Simulation summary

Q: What does r²SCAN give for ZnCu2GeTeS3 in Cm, #8?
A: The K_0 is 73 GPa.

Q: What does r²SCAN give for defect chalcopyrite Ga2HgTe4 in I-4, #82?
A: The K_0 is 31 GPa.

Task: estimate the r²SCAN result for CaV2O6 in C2/m.
Answer: K_0 34 GPa
In experiments on it, the bulk modulus is 49.1 GPa (powder, high-pressure synchrotron X-ray diffraction).

Task: estimate the r2SCAN+rVV10 result for AlGaCdS4 in I-4, #82.
Answer: K_0 46 GPa

Q: What does r²SCAN give for Ti2Hf2C3 in C2/m, #12?
A: The K_0 is 195 GPa.

Q: What does r²SCAN give for Ir2YSi2 in I4/mmm, #139?
A: The K_0 is 188 GPa.

Q: What does GGA-PBEsol give for Ga2Ti6C in P4/mmm, #123?
A: The K_0 is 143 GPa.

Q: What does r²SCAN give for Pt3Nb2 in I4/mmm, #139?
A: The K_0 is 244 GPa.

Task: estimate the r²SCAN result for AlV6Ge in Pm-3, #200.
Answer: K_0 184 GPa

Q: What does r²SCAN give for Os2Y2Sr3BaO12 in Pn-3, #201?
A: The K_0 is 153 GPa.

Task: estimate the r²SCAN result for Mn2Gd in R-3m, #166.
Answer: K_0 49 GPa

Task: estimate the r²SCAN result for V3C2 in Immm, #71.
Answer: K_0 225 GPa

Q: What does r²SCAN give for Ga2HgO4 in Fd-3m, #227?
A: The K_0 is 176 GPa.

Q: What does r2SCAN+rVV10 give for Cd8Te7S in P-42m, #111?
A: The K_0 is 45 GPa.

Q: What does r²SCAN give for AlCr4 in R-3m, #166?
A: The K_0 is 114 GPa.

Q: What does r²SCAN give for Al3Nb3C in Fd-3m, #227?
A: The K_0 is 188 GPa.

Q: What does r2SCAN+rVV10 give for CsTe4 in Pbcm?
A: The K_0 is 14 GPa.

Task: estimate the r²SCAN result for Ti4VGe3 in P-31m.
Answer: K_0 145 GPa

Q: What does r2SCAN+rVV10 give for zinc-blende CdTe?
A: The K_0 is 42 GPa.
As measured, it has a bulk modulus of 42 GPa (zincblende).

Task: estimate the r2SCAN+rVV10 result for GaInAsP in R3m, #160.
Answer: K_0 70 GPa

Q: What does r2SCAN+rVV10 give for Mg2Al2SiO9H4 in P21, #4?
A: The K_0 is 85 GPa.

Task: estimate the r²SCAN result for CsN2 in Immm, #71.
Answer: K_0 16 GPa

Task: estimate the r2SCAN+rVV10 result for SrKBr3 in R-3, #148.
Answer: K_0 17 GPa

Q: What does r2SCAN+rVV10 give for MgCsBr3 in P63/mmc, #194?
A: The K_0 is 18 GPa.